Simulation summary

When tetragonal SrCaPb4Sn2Te8 in No. 139 is calculated with r2SCAN, the calculated band gap is 0.97 eV.
When the (111) surface of Ti2Rh6B in Fm-3m (18.0 Å film) is calculated with HISS, the calculated band gap is 0.00 eV.
We ran r2SCAN on tetragonal niobium selenide Nb5Se4(001) in No. 87 (film thickness 3.4 Å) and found that its calculated band gap is 0.00 eV. In the lab, bulk Nb5Se4 (I4/m) shows a band gap of 0 eV (a metal, no gap).
We ran vdW-DF2 on orthorhombic Ti-Co-Ni-Al compound TiCoNi2Al2(010) in No. 65 (film thickness 6.2 Å) and found that its calculated band gap is 0.00 eV.
When the (010) surface of Pd5Zn6 in C2/m (12.8 Å film) is calculated with HSE06, the calculated band gap is 0.00 eV.
We ran LDA on rhombohedral B2PSb(11-20) in No. 160 (film thickness 3.5 Å) and found that its calculated band gap is 1.21 eV.
When rhombohedral titanium molybdenum carbide TiMoC(11-20) in No. 160 (film thickness 9.1 Å) is calculated with HSE06, the calculated band gap is 0.00 eV.
When tetragonal Ba-Ag-Al compound BaAg2Al2(100) in No. 129 (film thickness 9.2 Å) is calculated with HSEsol, the calculated band gap is 0.00 eV.
When cubic Sc-Ir-Bi compound ScIrBi(110) in No. 216 (film thickness 6.8 Å) is calculated with LDA, the calculated band gap is 0.00 eV.
We ran r2SCAN+SOC on TiAs2-type HfSb2(010) (film thickness 18.7 Å) and found that its calculated band gap is 0.00 eV.
When cubic Mn-Ir compound MnIr3(111) in No. 221 (film thickness 8.7 Å) is calculated with WC, the calculated band gap is 0.00 eV.
When tetragonal Ga2Se2Te in No. 109 is calculated with DD-PBE0, the calculated band gap is 2.61 eV.
We ran LDA on the (11-20) surface of Mo4GaGeC2 in P-6m2 (6.2 Å film) and found that its calculated band gap is 0.00 eV.
We ran r2SCAN on rhombohedral Ti3MoC3N(11-20) in No. 160 (film thickness 7.6 Å) and found that its calculated band gap is 0.00 eV.
We ran HSE12s on hexagonal Pt-Pd compound PtPd5(11-20) in No. 187 (film thickness 8.2 Å) and found that its calculated band gap is 0.00 eV.
We ran r2SCAN on cubic Mg-Zr-Ir-Al compound MgZrIrAl(110) in No. 216 (film thickness 6.8 Å) and found that its calculated band gap is 0.00 eV.
We ran HSE06 on orthorhombic Mg2Cd3STe4(100) in No. 44 (film thickness 9.0 Å) and found that its calculated band gap is 2.75 eV.
When hexagonal lithium cobalt germanide LiCo6Ge6(10-11) in No. 191 (film thickness 3.7 Å) is calculated with HSE06, the calculated band gap is 0.00 eV.
We ran vdW-DF2 on monoclinic In3Al2P3Sb2(010) in No. 8 (film thickness 8.4 Å) and found that its calculated band gap is 1.25 eV.
We ran vdW-DF-cx on orthorhombic Ti-Pd compound Ti5Pd in No. 65 and found that its calculated band gap is 0.00 eV.
When the (10-10) surface of ScAg2InO4 in P-3m1 (5.6 Å film) is calculated with HSE12s, the calculated band gap is 2.32 eV.
We ran r2SCAN0 on wurtzite CdSe in No. 186 and found that its calculated band gap is 2.55 eV. As measured, it has a band gap of 1.75 eV (wurtzite, 300 K).
We ran r2SCAN+SOC on monoclinic Ga6PAs5(100) in No. 5 (film thickness 6.0 Å) and found that its calculated band gap is 0.58 eV.
We ran HSE06 on rhombohedral indium bismuth selenide In3Bi3Se8 in No. 166 and found that its calculated band gap is 0.00 eV.
When Rb2PdH4 in P42/mnm is calculated with PBEsol, the calculated band gap is 3.08 eV.
When TlHgInBrCl5 in P1 is calculated with PBEsol, the calculated band gap is 2.41 eV.
When orthorhombic palladium nickel boride PdNi3B2(110) in No. 42 (film thickness 7.5 Å) is calculated with vdW-DF, the calculated band gap is 0.00 eV.
We ran HISS on cubic francium thallium aluminum fluoride Fr2TlAlF6 in No. 225 and found that its calculated band gap is 7.20 eV.
We ran HISS on CsRb3Gd4Se8 in R-3m and found that its calculated band gap is 2.82 eV.
When rhombohedral Ta-Ni compound TaNi3(0001) in No. 166 (film thickness 6.4 Å) is calculated with HSE06, the calculated band gap is 0.00 eV.
When the (110) surface of Co4Zn in I4/m (3.9 Å film) is calculated with r2SCAN+SOC, the calculated band gap is 0.00 eV.
We ran r2SCAN+D3(BJ) on full-Heusler Ba2AuSb(110) (film thickness 5.7 Å) and found that its calculated band gap is 0.55 eV.